When Zn3GaAlO6 [R3m] (+3% uniaxial strain along [0001]) is calculated with PBEsol, the volume is 11.0 Å3/atom.
When scheelite ZrGeO₄ is calculated with PET-OMat-S (machine-learned potential), the volume is 10.8 Å3/atom. Measurements on it find a volume of 10.41 Å³/atom (diffraction).
We ran HSE06@PBE on 3R-WS₂ [R3m] (at 1.5 GPa) and found that its calculated Eg is 1.23 eV. As measured, WS2 (3R, R3m) at ambient pressure has an optical gap of 2.07 eV.
When MgZnSnGeO₆ [R3] (at 2 GPa) is calculated with RPBE, the calculated minimum direct energy gap is 2.806 eV.
When Pb₂HfZrO₆ [P4/mmm] (at 6 GPa) is calculated with PBEsol (remark: without LO-TO splitting), the highest Γ-point phonon frequency is 808 cm^-1.
We ran MACE-MPA-0 (machine-learned potential) on AuCuCd₂Si₂ [F222] (remark: without LO-TO splitting) and found that its highest Γ-point phonon frequency is 246 cm^-1.
When Ta₂NbN₃ [P-6] (+0.5% biaxial strain in the (0001) plane) is calculated with PBEsol, the mean density of states in a window of roughly ±0.2 eV centred on EF is 0.106 states/eV per atom, the energy relative to the unstrained structure is 1.128 meV atom⁻¹ and the ⟨σ∥⟩ (tension positive) is 3.401 GPa.
When CaOsO₂S [P4/mmm] is calculated with PBE, the volume is 15.7 Å3/atom.
We ran PET-MAD-S 1.6 (machine-learned potential) on monoclinic NaOH [P21/m] (-1% biaxial strain in the (001) plane) and found that its volume is 10.0 Å3/atom. Experimentally, unstrained NaOH (P21/m) has a volume of 10.98 Å³/atom (diffraction).
We ran HSE06@PBE on CsBaClI₂ [P4/mmm] (on the lattice of CsPbClI2) and found that its calculated minimum direct energy gap is 4.882 eV.
We ran PBEsol on Cd₄HgTe₅ [R3m] and found that its minimum optical phonon frequency ω_min at the Γ point (imaginary modes negative) is 18.56 cm^-1.
We ran r2SCAN+D4 on SrMg [Pm-3m] and found that its calculated Eg is 0.00 eV.
We ran r2SCAN+D3(BJ) on TaWSSe3 [Pm] and found that its minimum distance from W to its nearest neighbors is 2.420 Å and its longest center-to-vertex distance in the W coordination polyhedron is 2.555 Å.
When a nanosheet of InSb₃Se₂Te₄ (on the lattice of BiSb3Se2Te4) is calculated with PBE, the average nearest-neighbor distance ⟨dNN⟩ is 2.915 Å, the geometric thickness (center to center of the outermost atoms) is 6.965 Å and the ⟨d⟩ from the In site to its 6 NNs is 2.951 Å.
We ran LDA on demicheleite-(Cl) (BiSCl) (-4.5% uniaxial strain along [010], other dimensions held) (remark: doubtful) and found that its electron band mass is 1.06 mₑ.
We ran PBEsol on SrTiO₃ [P4/mbm] (+0.8% biaxial strain in the (110) plane) and found that its unit-cell parameter a is 5.519 Å, its lattice constant c is 3.927 Å, its mass density is 5.095 g cm⁻³, its average nearest-neighbor distance ⟨dNN⟩ is 2.112 Å, its minimum distance from O to its nearest neighbors is 1.939 Å and its longest center-to-vertex distance in the O coordination polyhedron is 1.964 Å. Measurements on unstrained SrTiO3 (perovskite, Pm-3m) find a density of 5.12 g/cm³ (from unit-cell volume).